Calculated properties

AuCoSn8 (C222); PET-OMat-S (machine-learned potential); bulk modulus: 51 GPa
chalcopyrite CuAlS2 (I-42d, #122); r2SCAN0; computed band gap: 4.04 eV; vs measured: band gap 3.49 eV (chalcopyrite, 300 K, direct, electroreflectance)
ordered CdS0.75Se0.25 (P3m1, #156), at a pressure of 2 GPa; HSE06@PBE; computed band gap: 1.64 eV
Zr3Sc (Pm-3m), +3.38% shear strain between [110] and [001]; GGA-PBE; density of states at the Fermi level: 1.593 states/eV per atom; energy relative to the unstrained cell: 3.768 meV/atom; shear stress: 1.579 GPa
In3Ga3P5As (P3m1); GGA-PBE; shear modulus (Hill average): 36.18 GPa; Young's modulus (Hill average): 91.06 GPa; elastic constant C11: 115.2 GPa; elastic constant C12: 37.74 GPa; elastic constant C13: 31.64 GPa; elastic constant C33: 133.1 GPa
LuGa2AlS6 (R3, #146), biaxially strained by +1.5% in the (0001) plane; GGA-PBEsol; strain normal to the (0001) plane: -1.273 %
Nb3Al5 (Pmmm, #47), biaxially strained by -0.75% in the (001) plane; PET-OMat-S (machine-learned potential); energy relative to the unstrained cell: 1.244 meV/atom; mean in-plane stress, positive in tension: -1.600 GPa
Sr2CrReO6 (Fm-3m), -2.4% biaxial strain in the (111) plane; GGA-PBEsol (remark: doubtful); net moment: 0.10 μB/atom; vs measured: Sr2CrReO6 (Fm-3m): saturation moment per atom 0.129 μB (film, magnetometry)
ordered Cd0.25Zn0.75O (Cm, #8); GGA-PBEsol; density: 6.009 g/cm³; mean distance to the nearest neighbour: 1.996 Å; lattice constant a: 12.19 Å; lattice constant b: 3.310 Å; lattice constant c: 5.767 Å; β of the conventional cell: 117.8 °
SnO2 (Fddd, #70); r²SCAN; computed band gap: 2.66 eV; vs measured: SnO2 (rutile, P42/mnm): band gap 3.7 eV
Pb5C4Ge (R3m, #160), at a pressure of 2 GPa; GGA-PBEsol; density of states within about 0.2 eV of the Fermi level: 0.192 states/eV per atom
CoAgZn2 (P4/mmm), -1% biaxial strain in the (001) plane; PET-MAD-S 1.6 (machine-learned potential) (remark: without LO-TO splitting); top optical phonon: 246 cm-1
AlB5As6 (Amm2); PBE+D3(BJ); lattice constant a: 7.036 Å; lattice constant b: 3.458 Å; lattice constant c: 18.36 Å; density: 3.944 g/cm³; mean distance to the nearest neighbour: 1.983 Å; shortest distance from As to its first shell of neighbours: 1.888 Å
CsCl-type TlBr (Pm-3m); TPSS; computed smallest direct gap: 1.945 eV; vs measured: smallest direct gap 3.02 eV
Ti5Al2C3 MAX phase, (0001) in-plane biaxial strain of -3%, no out-of-plane cell relaxation; GGA-PBE; computed band gap: 0.00 eV
RuCoAl2 (Fm-3m); MACE-MPA-0 (machine-learned potential); volume: 12.6 Å³/atom
GaAlO3 (R3, #146); SevenNet-l3i5 (machine-learned potential); volume: 9.8 Å³/atom
Hf3Ni7C2 (P63/mmc, #194); GGA-PBE; net moment: 0.00 μB/atom
Ti3Co3Ge2Si (P-62m, #189), biaxially strained by -1% in the (0001) plane; GGA-PBE; strain normal to the (0001) plane: 1.073 %
WMoO6, sheet, +2% uniaxial strain in its plane, at right angles to a shortest lattice vector; GGA-PBEsol; hole mass (harmonic mean over directions): 1.265 m_e
Fe4N (Pm-3m, #221), uniaxial ε_[001] = +1%, ε⊥ = 0; LDA (VWN); net moment: 1.48 μB/atom; vs measured: unstrained Fe4N (cubic, Pm-3m): saturation moment per atom 1.78 μB (low temperature)
CrAuO2 (R-3m), at 10 GPa; r²SCAN; shear modulus (Hill average): 60.01 GPa; Young's modulus (Hill average): 165.6 GPa; elastic constant C11: 325.1 GPa; elastic constant C12: 132.4 GPa; elastic constant C13: 172.5 GPa; elastic constant C33: 521.4 GPa
CuCo5S8 (F-43m, #216), biaxially strained by +1% in the (111) plane; GGA-PBEsol; computed band gap: 0.00 eV
TiO2 (P3221); GGA-PBEsol; computed smallest direct gap: 3.411 eV; vs measured: TiO2 (anatase, I41/amd): smallest direct gap 3.98 eV (experiment quoted from earlier work)
ε-FeSi; WC; shear modulus (Hill average): 135.8 GPa; Young's modulus (Hill average): 338.9 GPa; elastic constant C11: 396.0 GPa; elastic constant C12: 137.9 GPa; elastic constant C44: 140.5 GPa; Poisson's ratio (Hill average): 0.248; vs measured: shear modulus 116.5 GPa (ultrasonic interferometry with synchrotron X-rays), Young's modulus 312 GPa (polycrystal, 273 K, flexural resonance), C11 316.7 GPa (single crystal, 300 K), C12 112.9 GPa (single crystal, 292.8 K, ultrasonic pulse-echo), C44 139.2 GPa (single crystal, 6.5 K, ultrasonic pulse-echo)
C3Si (P-4m2, #115), biaxially strained by +2% in the (001) plane; GGA-PBEsol; lattice constant a: 2.838 Å; lattice constant c: 4.062 Å; density: 3.254 g/cm³; mean distance to the nearest neighbour: 1.705 Å; shortest distance from Si to its first shell of neighbours: 1.838 Å; longest distance from Si to its first shell of neighbours: 1.838 Å
Cd2Sb2Te5 (P-3m1); LDA; energy of formation: -0.18 eV/atom
alpha-LiFeO2-type LiInO2, biaxially strained by +3.6% in the (100) plane; GGA-PBEsol; lattice constant c: 9.603 Å; density: 5.611 g/cm³; mean distance to the nearest neighbour: 2.133 Å; shortest distance from O to its first shell of neighbours: 2.130 Å; longest distance from O to its first shell of neighbours: 2.839 Å; strain normal to the (100) plane: -2.835 %; vs measured: unstrained LiInO2 (I41/amd): a = 4.312, c = 9.342 Å (single crystal, diffraction)
Bi3Pb (Cm); rSCAN; density of states within about 0.2 eV of the Fermi level: 0.619 states/eV per atom
RbCuMnS2 (I-4m2, #119), (001) in-plane biaxial strain of -4.5%, no out-of-plane cell relaxation; CHGNet 0.3.0 (machine-learned potential); energy relative to the unstrained cell: 13.35 meV/atom; mean in-plane stress, positive in tension: -2.382 GPa
Ta2VRu3Si3 (Amm2); SCAN; density of states within about 0.2 eV of the Fermi level: 0.533 states/eV per atom; spin polarisation near the Fermi level: 21.24 %; largest spin moment on one atom: 1.555 μB
ferroelectric orthorhombic ZrO2; LAK; computed band gap: 4.54 eV; vs measured: ZrO2 (phase not stated): band gap 5.8 eV (indirect)